First-principles data

compound & symmetry & case & measured & theory & remark & result \\
\hline
L12 TiPd3 & Pm-3m & - & a = 3.82 Å (diffraction) & r²SCAN & - & lattice constant a 3.898 Å; density 10.29 g/cm³; mean distance to the nearest neighbour 2.756 Å; mean distance from Pd to its 12 nearest neighbours 2.756 Å \\
CaZnPH & Cmc2$_1$ & - & - & r²SCAN & - & lattice constant a 4.003 Å; lattice constant b 6.930 Å; lattice constant c 9.599 Å; density 3.428 g/cm³; mean distance to the nearest neighbour 2.045 Å; mean distance from P to its 3 nearest neighbours 2.401 Å \\
Fe$_3$Ge$_2$ & R$\bar{3}$m & - & - & GGA-PBEsol & - & lattice constant a 4.939 Å; lattice constant c 18.38 Å; density 8.028 g/cm³; mean distance to the nearest neighbour 2.436 Å; shortest distance between two atoms 2.423 Å \\
CuCr$_2$Te$_4$ & I4$_1$/amd & substitutional Ga impurity at the Cu site, substituted fraction x = 1/4 & - & r²SCAN & - & lattice constant a 7.981 Å; lattice constant c 11.28 Å; mean distance from the doped site to its 4 nearest neighbours 2.639 Å; change in volume per atom 2.151 % \\
NaAg$_2$AsO$_4$ & I$\bar{4}$2m & - & - & HSE06 & - & lattice constant a 4.959 Å; lattice constant c 9.996 Å; density 5.103 g/cm³; mean distance to the nearest neighbour 1.938 Å; shortest distance between two atoms 1.692 Å \\
AgC$_4$N$_3$ & Ima2 & - & a = 8.008, b = 10.072, c = 6.228 Å (single crystal, 250 K, single-crystal X-ray diffraction, on the paper's own axes) & r2SCAN+rVV10 & - & lattice constant a 7.866 Å; lattice constant c 6.378 Å \\
Sc$_4$Ga$_3$Ge & Pmm2 & - & - & r²SCAN & - & lattice constant a 3.824 Å; lattice constant b 4.061 Å; lattice constant c 10.14 Å \\
TiAu$_2$Al & Fm$\bar{3}$m & - & - & r²SCAN & - & lattice constant a 6.412 Å \\
beta-MoB2 & R-3m & Ag substituting for Mo, 1 in 8 & - & r²SCAN & - & lattice constant a 3.019 Å; lattice constant c 21.17 Å; mean distance from the doped site to its 10 nearest neighbours 2.454 Å; change in volume per atom 1.816 % \\
Sr$_2$Pd$_3$ZnSi$_4$ & P$\bar{4}$m2 & substitutional As impurity at the Si site (site 2 of 3), 25% As doping & - & r²SCAN & - & lattice constant a 4.339 Å; lattice constant c 10.12 Å; mean distance from the doped site to its 4 nearest neighbours 2.522 Å; change in volume per atom 2.706 % \\
Pt2Pd4GeSi2 & P1 & - & - & r²SCAN & - & lattice constant a 3.556 Å; lattice constant b 6.474 Å; lattice constant c 6.523 Å \\
NbS & P$\bar{3}$m1 & substitutional Li impurity at the Nb site, substituted fraction x = 1/18 & - & r²SCAN & - & lattice constant a 3.309 Å; lattice constant c 6.590 Å; mean distance from the doped site to its 6 nearest neighbours 2.491 Å; change in volume per atom 0.286 % \\
HfZr$_3$NbN$_5$ & Cm & - & - & r²SCAN & - & lattice constant a 5.567 Å; lattice constant b 3.212 Å; lattice constant c 13.20 Å \\
BaSrPdAl & R3m & - & - & r²SCAN & - & lattice constant a 4.438 Å; lattice constant c 26.00 Å \\
In$_4$TeSe$_2$S & Pm & - & - & r2SCAN+D3(BJ) & - & lattice constant a 7.018 Å; lattice constant b 4.066 Å; lattice constant c 17.11 Å \\
BaSr2GaO4F & I4/mcm & Se substituting for O, 1 in 16 & - & HSE06 & - & lattice constant a 7.041 Å; lattice constant c 11.59 Å; mean distance from the doped site to its nearest neighbour 2.305 Å; change in volume per atom 5.308 % \\
MgCu$_2$P$_2$O$_8$ & C2 & - & - & r²SCAN & - & lattice constant a 5.510 Å; lattice constant b 9.499 Å; lattice constant c 6.058 Å \\
Rh$_2$PtIn & I4/mmm & - & - & r²SCAN & - & lattice constant a 4.031 Å; lattice constant c 7.622 Å; density 13.83 g/cm³; mean distance to the nearest neighbour 2.774 Å; shortest distance between two atoms 2.774 Å \\
2H-TaSe2 & P63/mmc & La substituting for Ta, 1 in 8 & - & r2SCAN+D3(BJ) & - & lattice constant a 3.543 Å; lattice constant c 12.98 Å; mean distance from the doped site to its 6 nearest neighbours 2.835 Å; change in volume per atom 5.775 % \\
NbRu$_2$Al & Fm$\bar{3}$m & substitutional Ag impurity at the Al site, substituted fraction x = 1/8 & - & r²SCAN & - & lattice constant a 6.167 Å; mean distance from the doped site to its 8 nearest neighbours 2.743 Å; change in volume per atom 0.608 % \\
HfRhAl & Pnma & substitutional Zn impurity at the Al site, substituted fraction x = 1/8 & - & r²SCAN & - & lattice constant a 6.293 Å; lattice constant b 4.279 Å; lattice constant c 7.483 Å; mean distance from the doped site to its 4 nearest neighbours 2.602 Å; change in volume per atom -0.276 % \\
CrAl & Fd$\bar{3}$m & substitutional Mn impurity at the Cr site, substituted fraction x = 1/16 & - & r²SCAN & - & lattice constant a 6.054 Å; mean distance from the doped site to its 8 nearest neighbours 2.610 Å; change in volume per atom 0.868 % \\
NaAuI4O12 & P1 & Ge substituting for I (site 2 of 4), 1 in 8 & - & HSE06 & - & lattice constant a 5.634 Å; lattice constant b 6.880 Å; lattice constant c 8.216 Å; mean distance from the doped site to its 3 nearest neighbours 1.746 Å; change in volume per atom -1.931 % \\
MnFe$_6$Ga & P$\bar{6}$m2 & - & - & GGA-PBEsol & doubtful & lattice constant a 4.992 Å; lattice constant c 4.006 Å; density 8.828 g/cm³; mean distance to the nearest neighbour 2.435 Å; mean distance from Fe to its 12 nearest neighbours 2.478 Å \\
PdPS & Pbcn & - & a = 13.304, b = 5.678, c = 5.693 Å (on the paper's own axes) & r2SCAN+D3(BJ) & - & lattice constant a 13.35 Å; lattice constant b 5.677 Å; lattice constant c 5.696 Å \\
FrPbSb & C2/m & - & - & r²SCAN & - & lattice constant a 14.49 Å; lattice constant b 4.647 Å; lattice constant c 9.371 Å \\
α-PbO2 & Pbcn & Nb substituting for Pb, 12.5% Nb & - & r²SCAN & - & lattice constant a 5.047 Å; lattice constant b 5.974 Å; lattice constant c 5.432 Å; mean distance from the doped site to its 6 nearest neighbours 2.023 Å; change in volume per atom -0.422 % \\
enargite-type Cu$_3$PSe$_4$ & - & substitutional B impurity at the Cu site (site 2 of 2), 16.7% B doping & - & r²SCAN & - & lattice constant a 7.538 Å; lattice constant b 6.855 Å; lattice constant c 6.257 Å; mean distance from the doped site to its 4 nearest neighbours 2.082 Å; change in volume per atom -1.556 % \\
Rb$_3$OI & Pm$\bar{3}$m & substitutional Te impurity at the I site, substituted fraction x = 1/7 & - & r²SCAN & - & lattice constant a 5.567 Å; mean distance from the doped site to its 12 nearest neighbours 3.825 Å; change in volume per atom -0.472 % \\
D019 Ti3Sn & P63/mmc & Nb substituting for Sn, 1 in 6 & - & r²SCAN & - & lattice constant a 5.884 Å; lattice constant c 4.761 Å; mean distance from the doped site to its 12 nearest neighbours 2.892 Å; change in volume per atom 0.100 % \\
Ga2Al4As5Sb & R3 & Zn substituting for Ga (next to 4 As), 1 in 8 & - & r²SCAN & - & lattice constant a 7.024 Å; lattice constant c 20.06 Å; mean distance from the doped site to its 4 nearest neighbours 2.471 Å; change in volume per atom -0.123 % \\
Mg5Rh4Bi & P4/mmm & Fe substituting for Rh (14-fold site), 1 in 16 & - & r²SCAN & - & lattice constant a 3.201 Å; lattice constant c 16.55 Å; mean distance from the doped site to its 14 nearest neighbours 2.917 Å; change in volume per atom 0.503 % \\